First-principles data

| Formula | Symmetry | Case | observed | Method | Calculated electronic band gap [eV] |
|---|---|---|---|---|---|
| SrSi2O5 | P-1 | - | - | r²SCAN+rVV10 | 5.59 |
| Zr11VO24 | P1, no. 1 | - | - | HSE06 | 3.43 |
| Na2MgSiO4 | Pc | - | - | HSE06 | 5.59 |
| ScSbS3 | R-3m, no. 166 | - | - | r²SCAN+D4 | 1.40 |
| K3Ca2TaO6 | C2/m | - | - | r2SCAN | 4.56 |
| Mg2HgTe3 | Cc, no. 9 | - | - | DD-r²SCANH with spin-orbit coupling | 2.15 |
| HfZr2N4 | Pnma, no. 62 | - | - | r²SCANh | 1.18 |
| Tl3AsSe3 | R3m, no. 160 | - | band gap 1.3 eV | evGW0 | 1.40 |
| MgIn2S4 | P4122, no. 91 | - | - | DD-RSH-CAM with spin-orbit coupling | 2.52 |
| Au2InBi | Pm, no. 6 | - | - | r2SCAN | 0.00 |
| TiNiZn2 | Fm-3m, no. 225 | - | - | r2SCAN | 0.00 |
| cubic Pb2ScTaO6 | Fm-3m | - | - | HSE06 | 3.65 |
| Ba7VW8O32 | P1, no. 1 | - | - | B3LYP | 3.57 |
| In3GaSnSb2Te | Cm, no. 8 | - | - | r²SCAN+rVV10 | 0.16 |
| Ag8AlAs7Se16 | P-1, no. 2 | non-spin-polarized | - | r²SCANh | 1.00 |
| CuSbS3 | P21/c, no. 14 | - | - | DD-RSH-CAM with spin-orbit coupling | 1.97 |
| CaMoO4 | C2/m, no. 12 | - | CaMoO4 (I41/a): band gap 3.87 eV (powder, optical band gap) | HSE06 | 5.67 |
| Sr3Cu2Sc2O5S2 | I4/mmm | - | optical gap 3.1 eV (polycrystal, direct, bulk sample) | HSE06 | 3.19 |
| Zn17CoW18N36 | P-3m1 | - | - | HSE06 | 0.99 |
| Mg26BeSe27 | Fm-3m | - | - | B3LYP | 2.97 |
| Hg2Cd2ZnTe5 | I-4m2 | - | - | HSE06+D3 | 0.98 |
| Ga10Si2O19 | Pm | - | - | DD-r²SCANH with spin-orbit coupling | 6.27 |
| Na6TlSr18Ru5O36 | P-3, no. 147 | - | - | HSE06 | 0.81 |
| Tl2Hg3Te4 | C2/c, no. 15 | - | optical gap 0.9 eV (at an unstated temperature) | HSE06 | 1.31 |